Calculated properties

* PtY₂ [Pnma], +1% biaxial strain parallel to (100): r2SCAN average volume per atom 25.4 Å³/atom
* MoRu₃N₂ [P3m1]: r2SCAN average volume per atom 11.3 Å³/atom
* C₆H₂F₄O₂ [P2₁/c]: r²SCAN+D3(BJ) average volume per atom 10.4 Å³/atom
* AuCa₂O₂Cl [R-3m], +2% biaxial strain parallel to (0001): HSE06 average volume per atom 19.6 Å³/atom
* Pt₄CoFe₅ [Cmmm]: PBEsol average volume per atom 12.9 Å³/atom
* Al₆N₄PAs [P3m1]: PBEsol average volume per atom 13.5 Å³/atom
* WAsBi [I4/mmm]: rev-vdW-DF2 average volume per atom 22.4 Å³/atom
* V₂Te₉ [C2/c]: r²SCAN+D3(BJ) average volume per atom 30.8 Å³/atom
* Ga₂As₂Se₃Te₃ [P2/m], uniaxial strain ∥ [010]: -1%: PBEsol average volume per atom 24.1 Å³/atom
* SbNSe [P2₁/c]: rev-vdW-DF2 average volume per atom 31.0 Å³/atom
* Ge₇Si₄C₃ [R3m]: r2SCAN average volume per atom 17.2 Å³/atom
* InCo₄Sc₅ [P4/mmm]: HSE06 (remark: doubtful) average volume per atom 17.7 Å³/atom
* LuCaSi₂ [Amm2]: PBEsol average volume per atom 20.9 Å³/atom
* LiCd2GaTe4 [I-42m]: PBEsol+D3(BJ) average volume per atom 30.3 Å³/atom
* Sn₂BaRb₂Se₄ [C2/m]: r2SCAN average volume per atom 34.8 Å³/atom
* SnCdAsP [Ama2], C2 site ordering, fraction of unlike pairs = 58%: r2SCAN average volume per atom 26.9 Å³/atom
* brownmillerite barium indate: PBEsol average volume per atom 16.9 Å³/atom; vs lab value: volume 16.97 Å³/atom (diffraction)
* phosphorus [R-3m], under 6 GPa: HSE06+D3 average volume per atom 18.8 Å³/atom; vs lab value: P (Cmce) at ambient pressure: volume 19.03 Å³/atom (293 K, diffraction)
* chalcopyrite copper gallium telluride [I-42d]: r2SCAN average volume per atom 27.3 Å³/atom
* PdMn₂Ti₃ [P4/mmm]: r2SCAN average volume per atom 13.9 Å³/atom
* TaYMg₂O₆ [R3]: r2SCAN average volume per atom 11.6 Å³/atom
* SnGe₆Se₃S₂Te₂ [Imm2], under 4 GPa: PET-MAD-S 1.6 (machine-learned potential) average volume per atom 22.6 Å³/atom
* CdH₂F₄ [Fddd]: vdW-DF2 average volume per atom 11.2 Å³/atom
* HfZr3Mo2Si4 [Amm2]: HSE06 average volume per atom 16.8 Å³/atom
* magnesium cyanamide [R-3m], -0.5% biaxial strain parallel to (11-20): HSE06 average volume per atom 10.8 Å³/atom
* Ir₄SrP₃ [P4/mmm]: BLYP average volume per atom 18.3 Å³/atom
* SnGe₄S₃Te₂ [R3m], +0.8% biaxial strain parallel to (0001): r2SCAN average volume per atom 24.8 Å³/atom
* GaPdGd [P-62m]: MACE-MPA-0 (machine-learned potential) average volume per atom 20.5 Å³/atom
* LiSrSeF [P4/nmm]: r2SCAN average volume per atom 19.0 Å³/atom
* Pt₄CoGe₃ [I4/mmm]: r2SCAN average volume per atom 15.2 Å³/atom
* Mg2GdNi9 [R-3m]: MS-B86bl (remark: doubtful) average volume per atom 13.1 Å³/atom
* Cr₂V [P2₁/m]: PBEsol average volume per atom 11.6 Å³/atom